Compound  Space group  Case  Functional  Remark  Result  measured
fergusonite NbGdO$_4$(1 1 0) surface  -  film 14.4 angstroms in thickness  HSE06  -  calculated band gap 4.99 eV  bulk NbGdO4 (monoclinic fergusonite, C2/c): band gap = 4.93 eV (powder, UV-vis diffuse reflectance)
Ag$_3$Li$_2$Lu  P$\bar{3}$m1, no. 164  -  PET-OMAD-S (machine-learned potential)  -  formation energy per atom -0.17 eV/atom  -
Nb$_{10}$Ta(0 0 1) surface  C2/m, no. 12  film 14.1 angstroms in thickness  r²SCAN  -  calculated band gap 0.00 eV  -
CsB$_2$TaO$_6$  Pmn2$_1$, no. 31  Nb replacing Ta (NbTa), 1 out of 4  PBEsol  -  calculated largest E$_g$ near the Fermi energy 3.292 eV; calculated energy separation between the highest filled and lowest empty states 3.292 eV  -
VNbI$_6$  P$\bar{3}$1m, no. 162  neutral vanadium interstitial, 24-atom simulation cell, with respect to the elemental phases  HSE06+D3(BJ)  doubtful: it includes the strain energy of another functional's geometry  E$_f$ -1.50 eV  -
ordered K$_{1.5}$Na$_{0.5}$FeO$_4$  P$\bar{3}$m1, no. 164  Os replacing Fe (OsFe), 1 out of 4  sX-LDA  -  calculated largest E$_g$ near the Fermi energy 0.977 eV; calculated energy separation between the highest filled and lowest empty states 0.350 eV; cell spin magnetic moment 8 Bohr magnetons; maximum local spin moment 3.389 Bohr magnetons  -
Ga$_3$Cu$_4$AuY$_2$  P$\bar{4}$m2, no. 115  neutral Cu vacancy (VCu) (site 1 of 3), 30-atom simulation cell, with respect to the elemental phases  PBEsol  -  E$_f$ 0.78 eV  -
InPd$_2$Ce$_2$(1 0 0) surface  P4/mbm, no. 127  film 7.7 angstroms in thickness  MACE-MPA-0 (machine-learned potential)  -  surface energy 1.13 J m-2  -
ordered CdSn$_{0.5}$Si$_{0.5}$As$_2$  I$\bar{4}$2m, no. 121  neutral Si-on-As antisite (SiAs), 32 atoms per supercell  r²SCAN  -  DOS within ~0.4 eV of E$_F$ 0.197 states/eV per atom  -
InBa$_2$O$_4$(0 0 1) surface  I4/mmm, no. 139  film 19.8 angstroms in thickness  r²SCAN  -  nearest-neighbor distance averaged over all atoms 2.275 Å; extent of the slab's atomic coordinates along the surface normal 17.52 Å; minimum distance between any two atoms 2.114 Å  -
Sc6Sb3AsSe2  C2/m  (010) surface, 11.8 Å film  PET-OMat-S (machine-learned potential)  -  surface energy 0.83 J m-2  -
CdZn$_3$Ca$_3$  Imm2, no. 44  -  r²SCAN  -  mean atomic volume 25.3 Å^3/atom  -
AlIn$_2$Sc$_4$N$_7$  Imm2, no. 44  neutral N vacancy (VN) (site 4 of 7), 28-atom simulation cell, with respect to the elemental phases  PBEsol  -  E$_f$ 2.90 eV  -
Ga$_3$PAs$_2$  Pm, no. 6  neutral As vacancy (VAs) (site 4 of 4), 24 atoms per supercell  HSE06  -  calculated largest E$_g$ near the Fermi energy 0.311 eV; calculated energy separation between the highest filled and lowest empty states 0.000 eV  -
Co$_4$YNaO$_8$  F$\bar{4}$3m, no. 216  neutral Co vacancy (VCo), 28-atom simulation cell, with respect to the elemental phases  PBEsol  doubtful: a reported test of magnetic order or of stability may not show what is said of it  E$_f$ 2.33 eV  -
LiTl2SbCl6  C2/m  neutral V_Tl, 30-atom cell  r2SCAN+rVV10  -  calculated largest E$_g$ near the Fermi energy 2.549 eV; calculated energy separation between the highest filled and lowest empty states 0.327 eV  -
Ti8Ru3Pd  P4/mmm  -  SCAN+rVV10  -  DOS within ~0.4 eV of E$_F$ 0.883 states/eV per atom  -
Rh$_4$MgGe$_6$(0 0 1) surface  I$\bar{4}$2m, no. 121  film 9.0 angstroms in thickness  optPBE-vdW  doubtful: it includes the strain energy of another functional's geometry  surface energy 1.25 J m-2  -
CuRh$_3$Ti$_2$  -  (10$\bar{1}$0)-oriented slab, film thickness ~7 Å, {211}-oriented with respect to the parent cubic axes, Au in place of the outermost Cu  r²SCAN  -  calculated band gap 0.00 eV  -
LiO$_8$  P$\bar{1}$, no. 2  K replacing Li (KLi), 1 out of 4  HSE06+D3(BJ)  doubtful: the average over energy may be far from the value at the Fermi level itself, and can even change the other way  DOS within ~0.4 eV of E$_F$ 0.013 states/eV per atom  -
ordered Mg$_{0.25}$Cd$_{0.125}$Zn$_{0.625}$O  R3m, no. 160  neutral Mg-on-Zn antisite (MgZn) (site 2 of 5), 48-atom simulation cell, with respect to the elemental phases  PET-OMat-S (machine-learned potential)  -  E$_f$ -2.35 eV  -
LaSb$_2$(1 0 0) surface  P4/nmm, no. 129  film 13.6 angstroms in thickness  HSE06  -  work function Φ 2.89 eV  -
CuF$_3$  -  ultrathin sheet  r2SCAN+D4  -  VBM depth below vacuum 10.17 eV  -
ordered In$_{0.25}$Ga$_{0.75}$P$_{0.5}$As$_{0.5}$  P$\bar{4}$m2, no. 115  neutral Ga-on-In antisite (GaIn), 32-atom simulation cell, with respect to the elemental phases  PET-OMAD-S (machine-learned potential)  -  E$_f$ -0.34 eV  -